First-principles data

MnRu2RhGa2 (C2/m) by HSE12s (remark: not the ground state) -> mean density of states in a window of roughly ±0.4 eV centred on E$_{F}$ 0.333 states/eV per atom, spin polarization near the Fermi level 28.11 %, maximum local spin moment 4.250 μ_B
tetragonal VWSn (No. 139), (101) face, 9.4 Å film by AM05 (remark: doubtful: it includes the strain energy of another functional's geometry) -> surface energy γ 2.3 J m-2
monoclinic Hf$_{3}$S$_{2}$SeTe$_{3}$ (No. 8), atomically thin sheet, 1 layer by rVV10 -> formation enthalpy -1.0 eV atom⁻¹
tetragonal La$_{2}$NBi (No. 129), (100) face, 9.5 Å film by r2SCAN meta-GGA -> surface energy γ 0.8 J m-2
monoclinic Cd$_{5}$Hg$_{2}$Te$_{7}$ (No. 8), Se$_{\mathrm{Te}}$ defect (site 3 of 7), 1 in 21 by HSE06 hybrid DFT -> computed largest energy gap near the Fermi level 0.827 eV, computed HOMO-LUMO energy gap ΔE$_{HL}$ 0.827 eV
CoCu (R-3m), (11-20) surface, 6.2 Å film by DFT (PBEsol) -> computed band gap 0.0 eV
tetragonal ordered Mg$_{2}$Hf$_{0.5}$Zr$_{0.5}$FeRh$_{4}$ (No. 139) by DFT (PBEsol) -> computed band gap 0.0 eV
cubic MnFeNiGa (No. 216) by DFT (PBEsol) -> cell parameter a 5.667 Å, D$_{calc}$ 8.728 g/cm³, mean NN distance 2.454 Å, average distance d$_{avg}$ from Fe to the 8 nearest atoms 2.454 Å [experiment: a = 5.799 Å (powder X-ray diffraction)]
CuInSiSe4 (C2) by HSE06 hybrid DFT -> average volume per atom 26 A^3/atom
tetragonal TiCoGe$_{2}$ (No. 129), (100) face, 9.2 Å film by r²SCAN+rVV10 -> mean density of states in a window of roughly ±0.2 eV centred on E$_{F}$ 0.569 states/eV per atom
L12 CrPt$_{3}$, Ag$_{\mathrm{Cr}}$ defect, 1 in 8 by LDA (VWN) -> mean density of states in a window of roughly ±0.4 eV centred on E$_{F}$ 1.138 states/eV per atom, spin polarization near the Fermi level 54.56 %, maximum local spin moment 2.606 μ_B
TaNbMo2C2 (P3m1), Sc substituting for Ta, 1 in 4 by HSE12s -> mean density of states in a window of roughly ±0.4 eV centred on E$_{F}$ 0.297 states/eV per atom
CrGa2Sb2 (Ibam), (010) surface, 11.7 Å film by r2SCAN meta-GGA -> computed band gap 0.0 eV
hexagonal Sr$_{3}$RhN$_{3}$ (No. 176), Ga$_{\mathrm{Rh}}$ defect, 1 in 4 by HSE06 hybrid DFT -> substitution energy E$_{sub}$ -0.9 eV
tetragonal ZrTiPd (No. 123), (110) face, 9.0 Å film by HSE06 hybrid DFT (remark: doubtful: it includes the strain energy of another functional's geometry) -> surface energy γ 1.9 J m-2
tetragonal Ta$_{3}$In (No. 123), (110) face, 12.1 Å film by DFT (PBEsol) -> mean density of states in a window of roughly ±0.2 eV centred on E$_{F}$ 0.729 states/eV per atom
monoclinic HfNi$_{11}$P (No. 12), neutral V$_{\mathrm{Ni}}$ defect (next to 10 Ni), 26-atom cell by HSE06 hybrid DFT (remark: doubtful: the cells may be in different spin or electronic states, so their differences needn't come from the stated change) -> mean density of states in a window of roughly ±0.4 eV centred on E$_{F}$ 0.277 states/eV per atom, spin polarization near the Fermi level -4.38 %, total spin moment m$_{s}$ of the cell 14.21 μ_B, maximum local spin moment 1.042 μ_B
cubic Fe$_{13}$Si$_{3}$ (No. 221), neutral V$_{\mathrm{Fe}}$ defect (site 2 of 4), 32-atom cell by PBEsol+DMFT -> largest persistent d-electron local moment in the paramagnet 2.193 μ_B, largest instantaneous d-electron local moment 2.507 μ_B
orthorhombic MnAl (No. 51), (100) face, 21.3 Å film by vdW-DF-cx (remark: doubtful: it includes the strain energy of another functional's geometry) -> surface energy γ 2.1 J m-2
tetragonal MgLaZn$_{2}$In (No. 119), neutral Zn$_{\mathrm{Mg}}$ defect, 25-atom cell, from the pure elements by DFT-LDA (remark: doubtful: it includes the strain energy of another functional's geometry) -> defect formation energy 0.2 eV
monoclinic La$_{3}$Au$_{2}$As$_{4}$ (No. 12), (110) face, 7.9 Å film by DFT-LDA -> electron work function 4.1 eV
monoclinic Hf$_{3}$BSe$_{3}$ (No. 11), neutral V$_{\mathrm{Se}}$ defect (5-fold site), 28-atom cell, from the pure elements by DFT (PBEsol) -> defect formation energy 3.8 eV
orthorhombic CuZnRhO$_{4}$ (No. 74), Au$_{\mathrm{Zn}}$ defect, 1 in 4 by DFT-LDA (remark: doubtful: it includes the strain energy of another functional's geometry) -> substitution energy E$_{sub}$ 3.8 eV
Zn2In2O5 (R3m), (11-20) surface, 5.2 Å film by MACE-MPA-0 (machine-learned potential) -> surface energy γ 0.9 J m-2
Cd6HgSe7 (R3m), neutral Li interstitial, 42-atom cell, from the pure elements by PET-MAD-S 1.6 (machine-learned potential) -> defect formation energy -1.2 eV
monoclinic SnGe$_{4}$C (No. 8), (010) face, 5.7 Å film by DFT-LDA (remark: doubtful: it includes the strain energy of another functional's geometry) -> surface energy γ 1.0 J m-2
orthorhombic AuAg$_{12}$Sn$_{3}$ (No. 38), neutral V$_{\mathrm{Ag}}$ defect (site 4 of 7), 32-atom cell by DFT (PBEsol) -> mean density of states in a window of roughly ±0.4 eV centred on E$_{F}$ 0.296 states/eV per atom
trigonal ordered Sn$_{0.5}$Si$_{2.5}$Ge$_{2}$C (No. 156), neutral V$_{\mathrm{Ge}}$ defect (site 2 of 4), 36-atom cell, from the pure elements by PET-OMAD-S (machine-learned potential) -> defect formation energy 2.1 eV
rhombohedral ordered Si$_{0.5}$Ge$_{0.5}$ (No. 146), neutral V$_{\mathrm{Ge}}$ defect (site 1 of 4), 48-atom cell by DFT-LDA (remark: doubtful) -> total spin moment m$_{s}$ of the cell 0.000 μ_B, maximum local spin moment 0.000 μ_B
hexagonal Mn$_{3}$Ge by r2SCAN meta-GGA (remark: doubtful) -> mean density of states in a window of roughly ±0.4 eV centred on E$_{F}$ 0.706 states/eV per atom
As2SSe2 (C2/m), Te substituting for Se (3-fold site), 1 in 12 by MACE-MPA-0 (machine-learned potential) (remark: doubtful: it includes the strain energy of another functional's geometry) -> substitution energy E$_{sub}$ 0.3 eV
triclinic BaAg$_{2}$SnSe$_{3}$Te (No. 1), Al$_{\mathrm{Sn}}$ defect, 1 in 4 by DFT (PBEsol) (remark: doubtful: the result may have an error that comes from the set-up or the analysis) -> computed largest energy gap near the Fermi level 0.247 eV